Task: estimate the GW (G0W0 from PBE) result for TiGeN2O [Cc] (+2.25% shear strain between [001] and [100]).
Answer: calculated smallest direct gap 4.485 eV

Q: What does HSE give for tetragonal LiAg2SbI6 [P4/m]?
A: The calculated smallest direct gap is 0.417 eV.

Q: What does LDA give for tetragonal Ba2SnTiO6 [P4/mmm] (relaxed from P4/mmm)?
A: The calculated smallest direct gap is 1.929 eV.

Task: estimate the GGA-PBE result for wurtzite AlSb [P6_3mc].
Answer: calculated smallest direct gap 0.930 eV
Experiment gives AlSb (phase not stated) a smallest direct gap of 2.3 eV (298 K, at zone centre).

Q: What does GLLB-SC give for trigonal InAl2As3 [P3m1] ((0001) biaxial strain, ε∥ = -3%, ε⊥ = 0)?
A: The calculated smallest direct gap is 1.919 eV.

Q: What does LDA give for orthorhombic GaAl2N3 [Immm] (-0.8% [100] uniaxial strain)?
A: The calculated smallest direct gap is 2.772 eV.
Experimentally, GaAl2N3 (alloy, P63mc) has a band gap of 4.87 eV (film, optical transmittance and reflectance).

Task: estimate the PBE0 result for monoclinic ordered Sn0.25Ge0.75Te [Cm] (under biaxial strain of -0.5% in the (001) plane).
Answer: calculated smallest direct gap 1.445 eV

Q: What does HSE give for cubic perovskite PbSnO3 [Pm-3m] (started as Pm-3m)?
A: The calculated smallest direct gap is 3.764 eV.
Measurements on PbSnO3 (Fd-3m) find a band gap of 2.8 eV (powder, UV-vis diffuse reflectance).

Task: estimate the HSE03 result for trigonal TiO2 [P3_221].
Answer: calculated smallest direct gap 4.804 eV
Experiment gives TiO2 (anatase, I41/amd) a smallest direct gap of 3.5 eV.

Task: estimate the PBE0@PBE result for Cd3MgZn2O6 [P31m] (+1% uniaxial strain along [11-20]).
Answer: calculated smallest direct gap 2.468 eV

Q: What does HSE06@PBE give for monoclinic Mo4SSe6Te [Pm] (+1.5% [010] uniaxial strain)?
A: The calculated smallest direct gap is 1.459 eV.

Task: estimate the GW (G0W0 from LDA) result for tetragonal B2AsSb [P-4m2].
Answer: calculated smallest direct gap 1.462 eV